Calculated properties

* La3Ni2Sn7 [Cmmm, orthorhombic]: DFT (PBEsol) volume 24.0 Å3/atom
* MnCo4Pt [P2/m, monoclinic], +3% uniaxial strain along [100]: MACE-MPA-0 (machine-learned potential) volume 12.6 Å3/atom
* Mn3NbZn8 [P3m1, trigonal], at 10 GPa: MACE-MPA-0 (machine-learned potential) volume 13.4 Å3/atom
* Ni6Pd2Sn3Sb [Pmm2, orthorhombic], +0.5% uniaxial strain along [001]: r2SCAN meta-GGA volume 16.1 Å3/atom
* IrNi5 [P-62m]: HSE06 hybrid DFT (remark: doubtful) volume 12.0 Å3/atom
* BeCu2SnSe4 [Ama2, orthorhombic]: r2SCAN meta-GGA volume 21.7 Å3/atom
* anti-K2NiF4-type Ca4Bi2O: SevenNet-0 (machine-learned potential) volume 27.2 Å3/atom
* Ta7Mo [I4/mmm, tetragonal], +0.5% biaxial strain in the (001) plane: r2SCAN meta-GGA volume 17.8 Å3/atom
* W3Pd2 [I4/mmm, tetragonal]: PET-OMAD-S (machine-learned potential) volume 15.1 Å3/atom
* Y4N2STeSe [P1, triclinic]: DFT (PBEsol) volume 22.3 Å3/atom
* IrTl2AsO8 [Cmmm]: r2SCAN meta-GGA volume 12.4 Å3/atom
* Ag2Zn2AlGaSe6 [P1], -4.5% uniaxial strain along [010]: r²SCAN+D3(BJ) volume 23.3 Å3/atom
* Hf5Ge3 [P63/mcm, hexagonal]: DFT (PBEsol) volume 18.5 Å3/atom
* Ga3Al5As8 [P1]: PET-MAD-S 1.6 (machine-learned potential) volume 22.9 Å3/atom
* LaRhAl4Si2 [P4/mmm, tetragonal]: HSE06 hybrid DFT volume 18.0 Å3/atom
* V3Fe4 [I4/mmm, tetragonal]: PET-OMat-S (machine-learned potential) volume 12.1 Å3/atom
* cubic Cu3N: DFT (PBEsol) volume 13.3 Å3/atom [observed: volume 13.87 Å³/atom (diffraction)]
* Mg2Zn3S5 [Imm2], -1% uniaxial strain along [010]: MACE-MPA-0 (machine-learned potential) volume 21.3 Å3/atom
* CdClI [Cm, monoclinic], Cm order with 50% unlike pairs: PBEsol+D3 volume 27.5 Å3/atom
* TiV2NbO8 [P2/m, monoclinic], at 2.5 GPa: r2SCAN meta-GGA volume 10.5 Å3/atom
* Mg2GaSbN4 [Pmn21]: BEEF-vdW volume 13.3 Å3/atom
* RuN3O3Cl [P63mc]: HSE06+D3 volume 18.0 Å3/atom
* MoRu12 [Im-3], +1.5% biaxial strain in the (001) plane: PET-OMat-S (machine-learned potential) volume 14.7 Å3/atom
* Hf6CoGa2 [P-62m, hexagonal], at 16 GPa: r2SCAN meta-GGA volume 17.1 Å3/atom